trigonal NbWMoS6 [#156], neutral native sulfur interstitial, 36-atom supercell by HSE12 (remark: doubtful: the cell, or its vacuum, may be too small for this result) => density of states within about 0.4 eV of the Fermi level 0.197 states/eV per atom
monoclinic SrCu3Ge2(1 1 0) surface [#12], slab thickness = 7.8 Å by DFT-HSE06 => density of states within about 0.2 eV of the Fermi level 0.306 states/eV per atom
θ-TaN [P-6m2] by PET-MAD-S 1.6 (machine-learned potential) => bulk modulus 259 GPa; vs observed: bulk modulus = 351 GPa (powder, in situ high-pressure X-ray diffraction)
orthorhombic ScCo2Ga3 [#63] by DFT-r2SCAN => energy of formation -0.4 eV/atom